DFT results

Ti2PtZn (space group P4mm), (110) surface, 6.8 Å film by LDA → density of states within about 0.2 eV of the Fermi level 1.141 states/eV per atom
TaWS2Se2 (space group P3m1), As substituting for S (next to 3 W), under -2.4% of biaxial strain in the (0001) plane, 12.5% As by LDA → density of states within about 0.4 eV of the Fermi level 0.505 states/eV per atom
trigonal AlTi3N4 (space group P3m1) by GGA-PBE → density of states within about 0.4 eV of the Fermi level 0.549 states/eV per atom
orthorhombic TiZrO4 (space group P21212) by GGA-PBE → calculated smallest direct gap 2.664 eV [experiment: TiZrO4 (alloy, Pbcn): band gap = 3.65 eV (diffuse reflectance at room temperature)]
rhombohedral GaInNAs(11-20) surface (space group R3m), t_film = 3.6 Å by LDA → electron affinity 4.0 eV
rhombohedral Al2SeS (space group R3m), isolated sheet, number of layers: 3 by PBE+D3(BJ) (remark: doubtful) → electron affinity 4.1 eV
Zr2TiN3 (space group I4/mmm), (110) surface, 4.5 Å film by r²SCAN → work function 2.4 eV
cubic Ga3AlP4 (space group P-43m), mercury at the gallium position (HgGa), 8.33% Hg substitution by r²SCAN → calculated widest gap near the Fermi level 1.758 eV, calculated gap between filled and empty levels 0.000 eV
tetragonal PbSi2N4 (space group I-42d), antimony at the lead position (SbPb), sublattice concentration 1/4 by GGA-PBEsol (remark: doubtful) → net spin moment of the cell 0.382 μB, largest spin moment on one atom 0.063 μB
CsCl-type MnNi(110) surface, t_film = 6.1 Å by revPBE (remark: doubtful: it includes the strain energy of another functional's geometry) → surface energy 1.9 J/m2
Nb4C2PS (space group P-6m2), (11-20) surface, 5.0 Å film by GGA-PBE → work function 4.0 eV
MnNiTe2 (space group P-3m1), (10-10) surface, 6.9 Å film by GGA-PBEsol → work function 4.6 eV